First-principles data

Task: estimate the PBEsol result for CoPd3Ni2 in C2/m (under uniaxial strain of -3% in the [001] direction).
Answer: electronic DOS in a window of about ±0.2 eV centered on the Fermi energy 1.230 states/eV per atom, spin polarization P close to the Fermi level -75.35 % and largest on-site spin moment 1.907 μ_B

Q: What does r2SCAN give for Ga5AlP6 in C222 (+2.4% (001) biaxial strain, out-of-plane dimension fixed) (remark: without LO-TO splitting)?
A: The maximum zone-center phonon frequency (no LO-TO splitting) is 422 1/cm.

Q: What does revPBE give for RbOH in Cmcm (+2% equibiaxial strain in (001)) (remark: doubtful: it relaxed to a cell whose proportions differ from the given one's by over 8%)?
A: The minimum optical phonon frequency ω_min at the Γ point (imaginary modes negative) is 48.55 1/cm.

Task: estimate the PBEsol result for In2PAs in P-4m2.
Answer: unit-cell parameter a 4.231 angstrom, c-axis length 5.987 angstrom, crystal density 5.199 g/cm3 and mean distance to the closest neighbouring atom 2.577 angstrom

Q: What does LDA give for InB3N4 in P-6m2?
A: The mean atomic volume is 11.4 Å³/atom.

Task: estimate the GFN1-xTB (tight binding) result for TiO2(B) in C2/m (under uniaxial strain of +3.6% in the [010] direction).
Answer: mean atomic volume 10.7 Å³/atom
Measurements on unstrained TiO2 (P42/mnm) find a volume of 10.41 Å³/atom (diffraction).

Task: estimate the MACE-MPA-0 (machine-learned potential) result for HfZr3S8 in Cmmm (remark: doubtful: it relaxed to a cell whose proportions differ from the given one's by over 8%; without LO-TO splitting).
Answer: maximum zone-center phonon frequency (no LO-TO splitting) 292 1/cm

Task: estimate the PBEsol result for a 2D slab of Mg2IBr3.
Answer: hole eff. mass (directional harmonic avg.) 0.542 m₀ and mean 2D Young's modulus 26.45 N/m

Q: What does HSE06@PBE give for CaCdF2I2 in R-3m?
A: The computed electronic band gap is 3.88 eV.

Task: estimate the PBEsol result for Au3InSn in P2/m.
Answer: crystal density 12.91 g/cm3, mean distance to the closest neighbouring atom 2.766 angstrom, unit-cell parameter a 5.771 angstrom, cell parameter along the b axis 4.736 angstrom, c-axis length 7.761 angstrom and angle β between the conventional lattice vectors a and c 91.92 °

Q: What does PBEsol give for HfWN2 in P-6m2 (under uniaxial strain of -1.2% in the [0001] direction)?
A: The unit-cell parameter a is 2.928 angstrom, the c-axis length is 5.781 angstrom, the crystal density is 15.10 g/cm3, the mean distance to the closest neighbouring atom is 2.185 angstrom, the distance from tungsten to the closest atom in its first coordination shell is 2.145 angstrom and the maximum distance from W to its first-shell neighbors is 2.145 angstrom.

Q: What does PBE give for LaYPt4Ga4 in P4mm (-2% equibiaxial strain in (001)) (remark: doubtful)?
A: The total DOS at the Fermi energy is 0.607 states/eV per atom.